Computed values

Within HSE06, monoclinic Ca3S2BrCl (Cm) is found to have a calculated electronic band gap of 4.3 eV.
When ScVO4 (I41/amd) is measured, the optical gap is 3.49 eV (77 K, lowest band of the luminescence excitation spectrum). Within r2SCANh, monoclinic ScVO4 (P2/c) is found to have a calculated electronic band gap of 3.0 eV.
Within HSE12, orthorhombic Al3GaP3As (Pmm2) is found to have a calculated electronic band gap of 2.3 eV.
Within DD-PBE0, orthorhombic TiGeO4 (Cmmm) is found to have a calculated electronic band gap of 2.8 eV.
Within r²SCAN, tetragonal Ca2TeF2 (I4/mmm) (cell parameters taken from Sr2TeF2) is found to have a calculated electronic band gap of 1.9 eV.
Within r2SCAN0, tetragonal MgZnSSe (P-4m2) (ε_biax = +3% in the (001) plane) is found to have a calculated electronic band gap of 4.1 eV.
CaRu2Ga3 (P6/mmm) was studied in LDA, where its calculated electronic band gap equals 0.0 eV.
Within PBEsol, tetragonal Hf2Pd3Ag (P4mm) (+1% [001] uniaxial strain, lateral dimensions fixed) is found to have a calculated electronic band gap of 0.0 eV.
TaMnCoAl (F-43m) (at 1.5 GPa) was studied in GW (G₀W₀@HSE06), where its calculated electronic band gap equals 0.8 eV.
As measured, MgZn3O4 (alloy, P63mc) has a band gap of 3.83 eV (film, optical absorption). Within HSE06, rhombohedral MgZn3O4 (R-3m) (pressure: 4 GPa) is found to have a calculated electronic band gap of 3.5 eV.
monoclinic Sr2SiGeO6 (P21) (cell parameters taken from Ba2SiGeO6) was studied in PBEsol, where its calculated electronic band gap equals 3.6 eV.
monoclinic LuBrI2 (P21/m) (ε_biax = -1.5% in the (010) plane) was studied in LDA, where its calculated electronic band gap equals 2.3 eV.
Within HSE06, rhombohedral Li7TaO6 (R3) (uniaxial [0001] strain of -1.2%) is found to have a calculated electronic band gap of 6.1 eV.
Within LAK, orthorhombic GaAlNAs (Pmn21) is found to have a calculated electronic band gap of 0.0 eV.
monoclinic Ga3Bi3TeSe5 (Cm) was studied in GW (G₀W₀@HSE06), where its calculated electronic band gap equals 0.3 eV.
Within PBEsol, rhombohedral ZnAlPSe (R3m) (ε_biax = +1.6% in the (0001) plane) is found to have a calculated electronic band gap of 1.8 eV.
Within r2SCAN+SOC, tetragonal SrPt2ZnCd (I-4m2) (cell parameters taken from SrPt2ZnIn) is found to have a calculated electronic band gap of 0.0 eV.
orthorhombic GaAlIn2SbAs3 (Pmm2) was studied in r2SCANh, where its calculated electronic band gap equals 1.1 eV.
monoclinic SnGe7C4 (C2) was studied in HSE06, where its calculated electronic band gap equals 0.0 eV.
Within r2SCAN+D3(BJ)-ATM, K2AlGaTe4 (I-42m) is found to have a calculated electronic band gap of 1.4 eV.
Within SCAN, Na2SrSbH (P4/mmm) (on the lattice of Na2CaSbH) is found to have a calculated electronic band gap of 0.5 eV.
As measured, Cu2CdSnS4 (tetragonal, I-42m) at ambient pressure has a band gap of 1.4 eV. Within AM05, stannite Cu2CdSnS4 (pressure: 1.5 GPa) (remark: doubtful: the gap is so narrow that the bands may be crossed or inverted) is found to have a calculated electronic band gap of 0.1 eV.
MgC2 (P42/mnm) (+1% biaxial strain in the (001) plane) was studied in M06-2X, where its calculated electronic band gap equals 6.6 eV.
Within GW (G₀W₀@HSE06), orthorhombic CsRbLi4BiSb (Pmm2) (pressure: 4 GPa) is found to have a calculated electronic band gap of 1.9 eV.